Relaxed structures from a DFT study of Pt on Te's site in TeO2 (P41212)

They can include metastable forms and reference structures, such as a clean host or a free molecule. Learned potentials proposed many of the starting structures, and made any amorphous part.

A periodic cell (32 O, 1 Pt and 15 Te atoms, charge -2), relaxed in DD-RSH-CAM with forces of up to 0.15 eV/Å left:
48
Lattice="-9.6885 0 0 0 -9.6885 0 -4.8443 -4.8443 7.7035" pbc="T T T"
Pt -9.105 -9.101 0.002
Te -4.684 -4.681 0.003
Te -9.565 -4.643 0.018
O -7.864 -0.936 0.497
O -3.126 -6 0.558
O -3.095 -1.131 0.574
O -8.226 -6.024 0.708
O -9.013 -3.452 1.32
O -4.182 -8.396 1.351
O -4.148 -3.561 1.361
O -9.29 -8.408 1.883
Te -2.583 -7.157 1.897
Te -7.482 -2.111 1.856
Te -7.74 -7.281 1.996
Te -2.564 -2.218 1.961
O -10.876 -5.632 2.432
O -6.136 -5.629 2.441
O -6.129 -10.334 2.481
O -11.099 -10.391 2.573
O -8.594 -11.356 3.254
O -3.772 -11.444 3.292
O -3.642 -6.622 3.302
O -8.5 -6.547 3.532
Te -5.029 -5.088 3.78
Te -9.93 -9.875 3.926
Te -5.002 -9.846 3.854
Te -9.865 -5.02 3.854
O -11.399 -3.664 4.175
O -6.605 -8.625 4.417
O -11.469 -8.494 4.405
O -6.512 -3.756 4.453
O -5.545 -6.265 5.126
O -5.487 -10.979 5.222
O -10.475 -10.99 5.258
O -10.476 -6.038 5.27
Te -12.131 -12.584 5.709
Te -7.065 -7.409 5.743
Te -6.955 -12.329 5.847
Te -12.004 -7.43 5.806
O -13.259 -4.445 5.826
O -8.411 -8.988 6.346
O -13.248 -9.025 6.352
O -8.301 -4.166 6.385
O -10.874 -13.071 6.997
O -10.852 -7.971 7.149
O -5.981 -7.94 7.133
O -5.786 -12.707 7.212
Te -9.489 -14.407 7.689

A periodic cell (32 O, 1 Pt and 15 Te atoms, charge -3, net moment 1 μB), relaxed in DD-RSH-CAM with forces of up to 0.15 eV/Å left:
48
Lattice="-9.6885 0 0 0 -9.6885 0 -4.8443 -4.8443 7.7035" pbc="T T T"
Pt -8.963 -8.961 0.002
Te -9.567 -4.68 0.022
Te -4.68 -4.679 0.001
O -7.843 -1.225 0.482
O -3.136 -5.979 0.569
O -3.11 -1.133 0.579
O -8.153 -5.935 0.717
O -4.172 -8.401 1.334
O -4.144 -3.557 1.359
O -9.077 -3.525 1.381
O -9.338 -8.269 1.886
Te -2.566 -7.149 1.885
Te -7.487 -2.271 1.905
Te -7.752 -7.266 1.967
Te -2.562 -2.214 1.965
O -10.864 -5.625 2.438
O -6.068 -5.597 2.417
O -6.153 -10.393 2.483
O -11.115 -10.38 2.586
O -3.779 -11.46 3.298
O -8.622 -11.405 3.263
O -3.628 -6.594 3.291
O -8.443 -6.481 3.533
Te -5.021 -5.063 3.797
Te -9.907 -9.866 3.908
Te -5.041 -9.885 3.853
Te -9.841 -4.997 3.853
O -11.329 -3.6 4.171
O -6.617 -8.623 4.407
O -11.438 -8.474 4.415
O -6.561 -3.779 4.443
O -5.535 -6.272 5.119
O -5.55 -10.998 5.222
O -10.44 -10.914 5.289
O -10.469 -6.021 5.266
Te -12.11 -12.596 5.738
Te -7.058 -7.406 5.74
Te -7.116 -12.331 5.8
Te -11.994 -7.41 5.819
O -13.116 -4.492 5.821
O -8.404 -8.987 6.345
O -8.37 -4.232 6.323
O -13.247 -9.015 6.371
O -10.78 -12.998 6.989
O -10.826 -7.98 7.137
O -5.979 -7.955 7.127
O -6.071 -12.686 7.223
Te -9.525 -14.41 7.684

A periodic cell (32 O, 1 Pt and 15 Te atoms, charge -4), relaxed in DD-RSH-CAM with forces of up to 0.15 eV/Å left:
48
Lattice="-9.6885 0 0 0 -9.6885 0 -4.8443 -4.8443 7.7035" pbc="T T T"
Te -4.583 -4.695 0.054
O -7.862 -1.209 0.365
O -2.945 -6.024 0.454
O -2.995 -1.018 0.533
O -8.243 -6.134 0.643
O -4.073 -8.328 1.242
Te -1.343 -1.541 1.242
O -8.966 -3.581 1.26
O -4.085 -3.725 1.474
Te -7.418 -2.252 1.849
Te -2.485 -7.133 1.861
O -9.19 -8.283 2.093
Te -7.688 -7.258 2.092
O -6.031 -5.482 2.27
O -6.061 -10.572 2.524
O -10.838 -5.618 2.465
O -11.173 -10.069 2.785
O -8.715 -11.327 3.001
O -3.611 -6.549 3.193
O -8.329 -6.268 3.542
Te -4.935 -4.976 3.62
O -3.765 -11.65 3.821
Te -4.838 -10.204 3.921
Te -9.897 -4.908 3.896
Te -9.777 -9.709 4.01
O -6.766 -8.488 4.233
O -11.406 -3.673 4.264
O -6.546 -3.63 4.29
O -11.299 -8.433 4.533
O -5.554 -6.18 4.918
O -10.264 -10.968 5.23
O -10.463 -6.01 5.293
O -5.721 -10.88 5.43
Te -7.048 -7.335 5.604
Te -12.07 -12.44 5.739
Te -7.068 -12.437 5.818
Te -11.96 -7.399 5.901
O -13.239 -4.157 6.048
O -8.449 -4.264 6.171
O -13.136 -9.117 6.342
O -8.399 -8.867 6.377
O -5.858 -7.964 6.907
O -10.815 -13.065 7.056
O -6.035 -13.155 7.158
O -10.844 -7.917 7.264
Pt -14.358 -4.961 7.568
Te -9.464 -14.401 7.668
Te -14.359 -9.604 7.66

A periodic cell (32 O, 1 Pt and 15 Te atoms, charge +1, net moment 3 μB), relaxed in DD-RSH-CAM with forces of up to 0.14 eV/Å left:
48
Lattice="-9.6885 0 0 0 -9.6885 0 -4.8443 -4.8443 7.7035" pbc="T T T"
Te -4.59 -9.553 0.023
O -3.095 -5.941 0.547
O -7.999 -1.031 0.489
O -8.034 -6.033 0.594
O -3.125 -1.132 0.584
O -4.121 -8.354 1.359
O -4.166 -3.553 1.392
O -9.025 -3.497 1.367
O -9.375 -8.581 1.697
Te -2.574 -7.08 1.902
Te -7.522 -2.152 1.892
Te -7.326 -6.948 2.007
Te -2.639 -2.273 1.966
O -6.074 -5.535 2.393
O -6.171 -10.365 2.452
O -10.919 -5.553 2.467
O -11.137 -10.436 2.643
O -3.804 -11.484 3.321
O -8.617 -11.36 3.297
O -3.679 -6.568 3.296
O -8.455 -6.508 3.391
Te -5.05 -9.893 3.845
Te -9.915 -9.821 3.848
Te -9.834 -4.989 3.849
Te -4.974 -5.063 3.865
O -11.354 -3.607 4.305
O -6.628 -8.629 4.378
O -11.412 -8.521 4.411
O -6.509 -3.767 4.408
O -5.58 -6.274 5.083
O -5.531 -11.002 5.245
O -10.396 -6.072 5.233
O -10.385 -10.921 5.32
Te -11.8 -12.178 5.699
Te -7.113 -7.479 5.742
Te -6.989 -12.36 5.813
Te -11.924 -7.415 5.804
O -13.396 -4.505 6.007
O -13.198 -8.956 6.346
O -8.394 -9.007 6.308
O -8.324 -4.18 6.348
O -10.878 -12.892 7.103
O -5.977 -7.976 7.126
O -5.85 -12.817 7.208
O -10.781 -7.938 7.155
Pt -14.111 -14.112 7.695
Te -9.501 -9.501 7.701
Te -14.393 -9.44 7.68

A periodic cell (32 O, 1 Pt and 15 Te atoms, charge +1, net moment 1 μB), relaxed in DD-RSH-CAM with forces of up to 0.14 eV/Å left:
48
Lattice="-9.6885 0 0 0 -9.6885 0 -4.8443 -4.8443 7.7035" pbc="T T T"
Te -4.598 -9.543 0.024
Te -4.65 -4.656 0.01
O -3.086 -5.956 0.532
O -7.971 -1.009 0.488
O -8.041 -6.022 0.603
O -3.133 -1.128 0.584
O -4.13 -8.353 1.367
O -4.148 -3.567 1.413
O -9.023 -3.479 1.357
O -9.332 -8.68 1.659
Te -2.57 -7.083 1.901
Te -7.514 -2.135 1.883
Te -7.367 -6.965 2.01
Te -2.625 -2.258 1.967
O -6.095 -5.567 2.405
O -6.156 -10.36 2.456
O -10.93 -5.547 2.47
O -11.118 -10.402 2.619
O -3.783 -11.461 3.325
O -8.613 -11.351 3.298
O -3.68 -6.554 3.284
O -8.488 -6.52 3.397
Te -9.882 -9.81 3.825
Te -5.045 -9.879 3.851
Te -4.991 -5.081 3.867
Te -9.853 -4.984 3.857
O -11.371 -3.601 4.309
O -6.642 -8.627 4.378
O -11.397 -8.518 4.424
O -6.499 -3.777 4.417
O -5.582 -6.291 5.093
O -5.526 -10.996 5.244
O -10.409 -6.058 5.248
O -10.361 -10.919 5.302
Te -11.784 -12.14 5.69
Te -7.128 -7.48 5.747
Te -6.988 -12.35 5.812
Te -11.924 -7.425 5.814
O -13.434 -4.56 6.026
O -13.207 -8.969 6.344
O -8.397 -9.009 6.313
O -8.324 -4.164 6.357
O -10.885 -12.879 7.097
O -5.985 -7.973 7.126
O -5.833 -12.81 7.196
O -10.784 -7.946 7.172
Pt -14.118 -14.132 7.653
Te -14.403 -9.435 7.685

A periodic cell (32 O and 16 Te atoms), relaxed in HSE06:
48
Lattice="-9.6885 0 0 0 -9.6885 0 -4.8443 -4.8443 7.7035" pbc="T T T"
Te -4.668 -9.52 0
O -7.938 -5.965 0.502
O -3.104 -5.979 0.503
O -7.954 -1.124 0.511
O -3.092 -1.13 0.502
O -8.986 -8.38 1.376
O -4.137 -8.398 1.399
O -8.982 -3.545 1.394
O -4.141 -3.546 1.385
Te -7.411 -7.093 1.902
Te -2.562 -7.088 1.91
Te -2.565 -2.255 1.909
Te -7.41 -2.246 1.91
O -10.923 -10.374 2.431
O -6.093 -10.351 2.423
O -10.937 -5.508 2.425
O -6.088 -5.517 2.424
O -8.501 -11.417 3.341
O -3.674 -11.413 3.316
O -8.52 -6.568 3.314
O -3.664 -6.566 3.327
Te -4.987 -9.835 3.843
Te -9.828 -5 3.841
Te -4.99 -4.992 3.843
Te -9.826 -9.845 3.851
O -11.429 -8.547 4.357
O -6.577 -8.542 4.363
O -11.418 -3.698 4.368
O -6.59 -3.7 4.35
O -5.508 -10.966 5.237
O -10.347 -6.131 5.236
O -5.506 -6.114 5.244
O -10.343 -10.958 5.257
Te -11.954 -12.276 5.769
Te -7.105 -12.263 5.754
Te -11.946 -7.418 5.753
Te -7.102 -7.42 5.764
O -13.275 -8.971 6.273
O -8.421 -8.973 6.276
O -13.269 -4.142 6.268
O -8.431 -4.125 6.277
O -10.867 -12.807 7.197
O -6.008 -12.803 7.167
O -10.851 -7.957 7.176
O -6.007 -7.95 7.187
Te -14.366 -14.361 7.694
Te -14.361 -9.511 7.697
Te -9.522 -9.515 7.692

A periodic cell (32 O and 16 Te atoms), relaxed in DD-RSH-CAM with forces of up to 0.15 eV/Å left:
48
Lattice="-9.6885 0 0 0 -9.6885 0 -4.8443 -4.8443 7.7035" pbc="T T T"
O -7.928 -5.953 0.539
O -3.096 -5.977 0.533
O -7.94 -1.129 0.532
O -3.092 -1.133 0.529
O -8.947 -8.386 1.354
O -4.109 -8.399 1.37
O -8.957 -3.543 1.368
O -4.111 -3.548 1.364
Te -7.413 -7.09 1.908
Te -2.573 -7.094 1.911
Te -7.419 -2.25 1.907
Te -2.572 -2.254 1.909
O -10.94 -10.402 2.454
O -6.107 -10.394 2.456
O -10.947 -5.545 2.455
O -6.105 -5.546 2.458
O -8.52 -11.432 3.301
O -3.686 -11.427 3.29
O -8.527 -6.587 3.292
O -3.68 -6.58 3.297
Te -9.834 -9.896 3.841
Te -4.996 -9.883 3.84
Te -9.833 -5.046 3.845
Te -4.991 -5.041 3.845
O -11.393 -8.591 4.383
O -6.549 -8.587 4.385
O -11.39 -3.748 4.393
O -6.547 -3.743 4.386
O -10.34 -11.014 5.22
O -5.501 -11.007 5.218
O -10.344 -6.175 5.211
O -5.498 -6.166 5.22
Te -11.906 -12.316 5.764
Te -7.059 -12.311 5.761
Te -11.901 -7.468 5.754
Te -7.057 -7.47 5.765
O -13.218 -8.994 6.301
O -8.369 -8.991 6.307
O -13.224 -4.149 6.298
O -8.379 -4.142 6.306
O -5.959 -12.83 7.148
O -10.796 -7.988 7.147
O -10.808 -12.834 7.161
O -5.951 -7.987 7.15
Te -14.325 -14.356 7.694
Te -9.474 -14.362 7.698
Te -14.311 -9.512 7.697
Te -9.478 -9.512 7.696

A periodic cell (32 O, 1 Pt and 15 Te atoms, charge +4), relaxed in HSE06 with forces of up to 0.19 eV/Å left:
48
Lattice="-9.6885 0 0 0 -9.6885 0 -4.8443 -4.8443 7.7035" pbc="T T T"
Te -4.783 -4.622 0.004
Te -9.417 -4.535 0.402
O -3.271 -5.865 0.477
O -3.097 -1.023 0.51
Pt -9.648 -9.551 0.611
O -8.163 -5.992 0.623
O -8.008 -0.949 0.784
O -4.274 -8.317 1.251
O -4.254 -3.428 1.394
Te -2.77 -7.185 1.687
O -8.834 -3.354 1.669
Te -2.685 -2.292 1.819
O -10.503 -5.293 1.902
O -9.296 -8.244 1.953
Te -7.482 -7.142 2.014
Te -7.157 -2.109 1.97
O -10.479 -10.423 2.295
O -5.926 -10.246 2.388
O -6.005 -5.74 2.454
O -3.52 -11.272 3.334
O -3.498 -6.596 3.282
O -8.399 -6.503 3.507
O -8.004 -11.493 3.685
Te -9.743 -4.899 3.763
Te -4.924 -9.832 3.92
Te -9.787 -9.645 3.879
Te -5.014 -5.178 3.954
O -11.461 -3.762 4.175
O -11.469 -8.72 4.321
O -6.596 -3.934 4.322
O -6.631 -8.719 4.449
O -10.553 -6.176 4.884
O -5.508 -11.176 5.098
O -10.33 -11.053 5.105
O -5.411 -6.418 5.31
Te -7.168 -12.228 5.412
Te -11.836 -12.181 5.521
Te -11.942 -7.384 5.604
Te -7.02 -7.606 5.877
O -8.571 -4.202 6.096
O -8.552 -8.984 6.259
O -13.447 -9.065 6.493
O -4.49 -13.462 6.665
O -11.023 -12.951 7.011
O -5.711 -12.955 7.122
O -10.873 -7.804 7.056
O -6.148 -8.473 7.442
Te -9.599 -14.392 7.556

A periodic cell (32 O, 1 Pt and 15 Te atoms, charge +1, net moment 1 μB), relaxed in HSE06 with forces of up to 0.12 eV/Å left:
48
Lattice="-9.6885 0 0 0 -9.6885 0 -4.8443 -4.8443 7.7035" pbc="T T T"
Te -4.646 -9.477 0.006
Pt -9.169 -9.188 0.007
O -7.858 -0.966 0.404
O -3.073 -5.987 0.516
O -8.041 -6.05 0.627
O -3.315 -1.198 0.556
O -9.001 -3.473 1.34
O -4.206 -8.355 1.409
O -4.184 -3.624 1.439
O -9.26 -8.666 1.746
Te -7.47 -2.151 1.827
Te -2.52 -7.084 1.928
Te -7.353 -7.019 2.048
Te -2.643 -2.305 1.969
O -6.063 -10.333 2.394
O -10.845 -5.588 2.421
O -11.152 -10.42 2.522
O -6.101 -5.578 2.467
O -8.567 -11.36 3.258
O -3.621 -6.562 3.339
O -3.74 -11.526 3.413
O -8.479 -6.563 3.476
Te -9.921 -9.86 3.8
Te -5.007 -9.813 3.842
Te -9.795 -5.002 3.861
Te -4.952 -5.023 3.93
O -11.432 -3.645 4.17
O -6.604 -8.58 4.335
O -11.408 -8.474 4.364
O -6.508 -3.729 4.435
O -10.484 -11.005 5.243
O -5.529 -6.249 5.194
O -5.507 -10.922 5.271
O -10.391 -6.007 5.314
Te -11.966 -12.31 5.629
Te -6.941 -12.28 5.849
Te -11.968 -7.417 5.796
Te -7.109 -7.446 5.755
O -13.415 -4.329 5.937
O -13.235 -9.015 6.288
O -8.437 -9.022 6.268
O -8.345 -4.134 6.351
O -10.945 -13.02 7.077
O -10.837 -7.955 7.192
O -6.02 -7.999 7.166
O -5.802 -12.741 7.267
Te -14.39 -9.492 7.689
Te -9.526 -9.539 7.691

A periodic cell (32 O, 1 Pt and 15 Te atoms, charge +4), relaxed in DD-RSH-CAM with forces of up to 0.21 eV/Å left:
48
Lattice="-9.6885 0 0 0 -9.6885 0 -4.8443 -4.8443 7.7035" pbc="T T T"
Te -9.403 -4.583 0.055
O -3.146 -5.793 0.544
O -3.035 -1.011 0.549
O -8.192 -6.089 0.562
Pt -9.672 -9.766 0.769
O -8.057 -1.101 0.766
O -4.193 -8.25 1.266
O -4.249 -3.426 1.365
O -8.856 -3.547 1.46
Te -2.649 -7.046 1.813
Te -2.715 -2.313 1.815
O -9.251 -8.374 1.943
Te -7.215 -2.287 1.934
Te -7.456 -7.092 1.993
O -10.469 -10.503 2.43
O -6.016 -10.404 2.359
O -6.086 -5.664 2.416
O -10.894 -5.551 2.354
O -3.556 -11.288 3.301
O -3.642 -6.581 3.3
O -8.455 -6.542 3.435
O -8.119 -11.582 3.587
Te -4.973 -9.86 3.8
Te -5.002 -5.136 3.844
Te -9.892 -5.006 3.801
Te -9.77 -9.597 3.93
O -11.373 -8.616 4.324
O -6.602 -8.596 4.346
O -11.486 -3.764 4.34
O -6.582 -3.832 4.289
O -5.603 -11.077 5.058
O -10.315 -10.997 5.135
O -10.44 -6.177 5.15
O -5.481 -6.258 5.231
Te -7.288 -12.161 5.285
Te -11.783 -12.131 5.59
Te -7.035 -7.468 5.741
Te -11.901 -7.4 5.701
O -8.439 -4.057 6.183
O -13.224 -9.055 6.293
O -8.465 -8.944 6.286
O -4.604 -13.568 6.817
O -10.945 -12.867 7.052
O -10.881 -7.902 7.136
O -5.715 -13.106 7.159
O -5.973 -8.091 7.212
Te -9.498 -14.269 7.601
Te -9.525 -9.488 7.689

A periodic cell (32 O, 1 Pt and 15 Te atoms, charge +3, atomic moments summing to 0.9 μB), relaxed in r2SCAN with forces of up to 0.53 eV/Å left:
48
Lattice="-9.6885 0 0 0 -9.6885 0 -4.8443 -4.8443 7.7035" pbc="T T T"
Te -9.502 -4.641 0.02
O -8.064 -6.099 0.529
O -3.095 -5.824 0.525
O -3.01 -1.04 0.555
Pt -9.763 -9.909 0.729
O -8.017 -1.119 0.662
O -4.214 -8.273 1.313
O -4.287 -3.456 1.423
O -8.868 -3.582 1.464
Te -2.592 -7.073 1.842
Te -2.662 -2.369 1.845
O -9.294 -8.468 1.927
Te -7.38 -7.116 1.95
Te -7.241 -2.36 1.893
O -6.023 -10.37 2.352
O -6.039 -5.612 2.361
O -10.908 -5.545 2.392
O -10.507 -10.602 2.476
O -3.527 -11.331 3.347
O -3.627 -6.605 3.336
O -8.464 -6.587 3.399
O -8.163 -11.568 3.57
Te -4.962 -9.801 3.8
Te -9.84 -5.022 3.842
Te -4.943 -5.05 3.808
Te -9.75 -9.567 3.913
O -6.614 -3.832 4.247
O -11.416 -8.59 4.277
O -6.567 -8.564 4.417
O -11.505 -3.757 4.384
O -5.573 -11.075 5.08
O -10.311 -10.952 5.235
O -10.382 -6.196 5.216
O -5.395 -6.17 5.238
Te -7.293 -12.129 5.292
Te -11.831 -12.091 5.638
Te -11.984 -7.404 5.729
Te -7.016 -7.327 5.783
O -8.459 -4.095 6.184
O -13.238 -9.052 6.251
O -8.43 -8.9 6.323
O -4.696 -13.655 6.779
O -5.809 -13.066 7.108
O -10.987 -12.865 7.133
O -10.928 -7.901 7.191
O -5.894 -7.784 7.262
Te -9.538 -14.317 7.632
Te -9.538 -9.517 7.688

A periodic cell (32 O, 1 Pt and 15 Te atoms, charge +1, net moment 3 μB), relaxed in DD-RSH-CAM with forces of up to 0.18 eV/Å left:
48
Lattice="-9.6885 0 0 0 -9.6885 0 -4.8443 -4.8443 7.7035" pbc="T T T"
Te -4.61 -9.455 0.019
O -7.897 -0.96 0.429
O -3.074 -5.941 0.55
O -3.312 -1.141 0.614
O -8.027 -5.978 0.66
O -8.999 -3.446 1.324
O -4.225 -8.302 1.375
O -4.194 -3.577 1.399
O -9.408 -8.689 1.686
Te -7.503 -2.131 1.823
Te -2.532 -7.05 1.924
Te -2.675 -2.289 1.992
Te -7.308 -6.925 2.053
O -6.086 -10.329 2.405
O -10.849 -5.617 2.436
O -6.063 -5.562 2.486
O -11.189 -10.459 2.577
O -8.584 -11.351 3.235
O -3.614 -6.548 3.326
O -3.785 -11.546 3.401
O -8.464 -6.527 3.439
Te -5.026 -9.836 3.829
Te -9.981 -9.927 3.873
Te -9.821 -5.021 3.862
Te -4.916 -5.01 3.95
O -11.435 -3.698 4.194
O -6.559 -8.564 4.35
O -11.427 -8.53 4.395
O -6.469 -3.755 4.453
O -10.495 -11.068 5.241
O -5.544 -10.928 5.235
O -5.502 -6.232 5.178
O -10.385 -6.064 5.271
Te -12.03 -12.446 5.659
Te -6.922 -12.291 5.819
Te -11.954 -7.447 5.793
Te -7.069 -7.449 5.75
O -13.354 -4.315 5.912
O -13.218 -8.993 6.316
O -8.371 -8.978 6.306
O -8.329 -4.138 6.375
O -10.949 -13.114 7.065
O -10.804 -7.977 7.145
O -5.967 -7.98 7.134
O -5.792 -12.736 7.204
Pt -14.045 -14.045 7.701
Te -14.373 -9.454 7.69
Te -9.492 -9.5 7.678
